Computed values

According to DFT-PBE, cubic titanium(IV) carbide has a cell volume per atom of 10 Å³ per atom. In experiments on it, the volume is 10.13 Å³/atom (diffraction).

At the EAM (force field) level, gamma-CuTi (+1% biaxial strain in the (001) plane) shows a cell volume per atom of 15 Å³ per atom. In the lab, unstrained CuTi (P4/nmm) shows a volume of 14.22 Å³/atom (diffraction).

At the DFT-PBEsol level, cubic zinc monosulfide shows a cell volume per atom of 19 Å³ per atom. Measurements on ZnS (F-43m) find a volume of 19.09 Å³/atom (diffraction).

According to DFT-r2SCAN, purple plague (gold dialuminide) (-1% biaxial strain in the (001) plane) has a basal-plane resistivity due to electron-phonon scattering at 300 K of 6.001 μΩ cm, a c-axis electron-phonon resistivity at 300 K of 5.844 μΩ cm, an electron-phonon interaction constant lambda of 0.347 and an average distance an electron travels between collisions at 300 K of 18.51 nm. When unstrained AuAl2 (Fm-3m) is measured, the resistivity is 8 μΩ cm. When unstrained AuAl2 (face-centred cubic, Fm-3m) is measured, the resistivity is 7.9 μΩ cm.